First-principles data

Au3Ag3Sn2 in P-6m2, neutral Au vacancy, 24-atom cell
functional: DFT (PBEsol)
average outward breathing displacement of the defect's nearest neighbours: -0.053 Å
displacement d_max of the most displaced host atom: 0.122 Å

In2GaPAs2 (010) surface in #44, 6.2 Å thick film
functional: DFT (PBEsol)
E_surf: 0.7 J m-2

InGaSbAs in R3m
functional: DFT (PBE)
electronic density of states at the Fermi level N(EF): 0.103 states/eV per atom

TiCoNiAl in P4mm
functional: MACE-MPA-0 (machine-learned potential)
E_f: -0.5 eV/atom

NiAs-type NiTe in P63/mmc, Cu substituting for Ni, under +0.5% of biaxial strain in the (0001) plane, 1 in 16
functional: DFT (PBEsol)
lattice parameter along the a axis: 3.993 Å
unit-cell edge length c: 5.180 Å
avg. dopant–NN distance (8 neighbors): 2.665 Å
relative change in volume per atom: 0.363 %

Cd3F2Br4 in I4/mmm, (100) surface, 11.9 Å film
functional: DFT (PBEsol)
E_vac − E_CBM: 5.1 eV

SnSi2CGe2 in #44
functional: r²SCAN+rVV10
remark: doubtful: the gap is so narrow that the bands may be crossed or inverted
calculated minimum direct band gap: 0.606 eV

Ge2SSe in #11, freestanding sheet, N = 3 layers
functional: DFT-LDA
E_vac − E_CBM: 3.9 eV

MgTaNbO6 in P-421m
functional: r2SCAN meta-GGA
V/N: 11 Å^3/atom

D019 Ti3Sn (0001) surface, 7.0 Å thick film
functional: DFT (PBEsol)
E_surf: 1.8 J m-2

marshite (CuI)
functional: DFT (PBE)
lattice parameter along the a axis: 6.079 Å
experiment: a = 6.054 Å (X-ray diffraction)

ZnWO4 in P2/c, (001) surface, 10.0 Å film
functional: DFT (PBE)
E_vac − E_CBM: 4.5 eV

InGa2As3 (110) surface in #36, 4.0 Å thick film
functional: PBE+D3(BJ)
ionisation energy: 5.4 eV

VNbC2 in #187, neutral Nb-on-vanadium antisite, 36-atom host supercell
functional: DFT (PBEsol)
D(E) averaged from about 0.4 eV below to about 0.4 eV above EF: 0.788 states/eV per atom
spin polarization near the Fermi level: 0.16 %
largest atomic spin magnetic moment: 0.050 μ_B

W2Co5Mo in #65
functional: DFT (PBEsol)
average nearest-neighbor distance around Co (CN = 8): 2.551 Å

BaNiS2 (100) surface in #129, 4.3 Å thick film
functional: DFT (PBEsol)
E_surf: 0.7 J m-2